Calculated properties

ZrTiO4 [Pmma], (100) surface, 3.9 Å film by PBEsol → ionization potential 7.1 eV
(11-20) ordered CdBeS1.5Te0.5 surface [P3m1, trigonal], 5.9 Å film by PBE → ionization potential 5.6 eV
strontium sulphide, slab model of the (001) surface, about 12 Å thick, with Mg for the outermost Sr by PBE0@PBE → ionization potential 7.0 eV
(11-20) ordered ZnSe0.5S0.5 surface [P3m1, trigonal], 5.8 Å film by PBEsol → ionization potential 6.1 eV
(110) cubic SbNa3 surface, 10.7 Å film by r2SCAN+D3(BJ) → ionization potential 3.4 eV [measured: SbNa3 (P63/mmc): ionisation energy 3.1 eV (film, photoelectric threshold energy, photoemission threshold)]
GST-124 [R3m, rhombohedral], 2D form, 1 layer by HSE06 (remark: doubtful) → ionization potential 4.8 eV
(0001) Sr3CrN3 surface [P63/m, hexagonal], 10.5 Å film by PBEsol (remark: doubtful) → ionization potential 2.6 eV
(11-20) InBNSb surface [P3m1, trigonal], 3.6 Å film by PBEsol → ionization potential 4.5 eV
alpha-cristobalite SiO2 [P41212], (100) surface, 10.1 Å film by HSE06 → ionization potential 8.2 eV [measured: SiO2 (amorphous): ionisation energy 9.4 eV]
(0001) α-gallia surface, 9.1 Å film by HSE06@PBE → ionization potential 8.2 eV
MoTe4Br [P-1], sheet, 2 layers by HSE06@PBE → ionization potential 5.1 eV
HfSSe, neutral Se-on-S antisite (site 1 of 3) in a sheet, 27-atom cell by HSE06 → ionization potential 6.1 eV
rhombohedral molybdenum(IV) sulfide, 2D form, 3 layers by optB86b-vdW (remark: doubtful) → ionization potential 5.5 eV [measured: MoS2 (2H monolayer, P63/mmc): ionisation energy 6.02 eV (monolayer, UPS)]
(11-20) MgCdZnO3 surface [P3m1, trigonal], 7.7 Å film by PBEsol → ionization potential 5.2 eV
InGaAlAs3 [Imm2], (010) surface, 4.2 Å film by PBE0@PBE → ionization potential 6.0 eV
ordered BiSbSe1.5Te1.5, Te_Se^{0} center (next to 1 Bi and 2 Sb) in a sheet, 20-atom cell by revTPSS (remark: doubtful) → ionization potential 5.5 eV